SevenNet-0 (machine-learned potential) run on KPbAs (space group P42/mmc) finished: volume = 35.3 Å³/atom
PET-OMat-S (machine-learned potential) run on collapsed tetragonal Ca122 (space group I4/mmm) finished: volume = 16.6 Å³/atom
DFT (PBE) run on C15 TaCo2 finished: volume = 12.6 Å³/atom; vs lab value: volume = 12.59 Å³/atom (diffraction)
PET-OMat-S (machine-learned potential) run on Gd3AlGe (space group Pm-3m) finished: volume = 31.8 Å³/atom
PET-OMat-S (machine-learned potential) run on CrTeO6 (space group P4mm) finished: volume = 13.4 Å³/atom
r²SCAN+SOC run on CdZrCSe (space group P3m1) finished: volume = 22.9 Å³/atom
DFT (PBEsol) run on InSbOF5 (space group C2/m) finished: volume = 15.8 Å³/atom
DFT (PBEsol) run on Sc3Al2BN6 (space group C2/m) finished: volume = 10.4 Å³/atom
PET-MAD-S 1.6 (machine-learned potential) run on InGaAl2As3Sb (space group P21), at 3 GPa finished: volume = 24.5 Å³/atom
DFT (PBEsol) run on LaVO3 (space group Pm-3m) (remark: not the ground state) finished: volume = 11.3 Å³/atom; vs lab value: volume = 11.96 Å³/atom (diffraction)
r2SCAN meta-GGA run on cesium hexachlororhenate (Cs2ReCl6) (space group Fm-3m) finished: volume = 30.9 Å³/atom; vs lab value: volume = 29.96 Å³/atom (diffraction)
DFT (PBE) run on rock-salt cadmium sulfide finished: volume = 20.9 Å³/atom; vs lab value: CdS (F-43m): volume = 24.81 Å³/atom (diffraction)
PBE+D4 run on indium monotelluride (InTe) (space group P-6m2), (0001) plane strained biaxially by +0.75% finished: volume = 35.8 Å³/atom; vs lab value: unstrained InTe (Fm-3m): volume = 29.22 Å³/atom (diffraction)
rVV10 run on Cu2CdHfO4 (space group P4mm) finished: volume = 12.8 Å³/atom
PW91 run on LiPd2Sn (space group Fm-3m) finished: volume = 16.2 Å³/atom; vs lab value: volume = 15.36 Å³/atom (diffraction)
PET-OMAD-S (machine-learned potential) run on Sc2Ru2GeSi (space group Pmn21) finished: volume = 16.0 Å³/atom